First-principles data

## D022 VPt3 in No. 139
AM05 results
local spin moment on V: 0.00 μB
local spin moment on Pt: 0.00 μB
experimental value: VPt3 (phase not stated): ordered moment = 1 μB (for V, 1.7 K, atomically ordered)

## hexagonal lead iron oxide (PbFe12O19) in No. 194
revPBE results
cell volume per atom: 11.1 Å³ per atom
experimental value: volume = 10.44 Å³/atom (diffraction)

## BaMn2Sb2 in I4/mmm
PBE+U results
longitudinal elastic wave velocity: 3.27 km s⁻¹
shear-wave speed: 1.75 km s⁻¹
Debye temperature: 185 K
experimental value: Debye temperature = 207 K (tetragonal ThCr2Si2-type, calorimetric, PPMS calorimetry)

## Fe3P in I-4
PBE+D3 results
net magnetization: 1.34 Bohr magnetons per atom
experimental value: saturation moment per atom = 1.381 μB (magnetization extrapolated to infinite field and 0 K)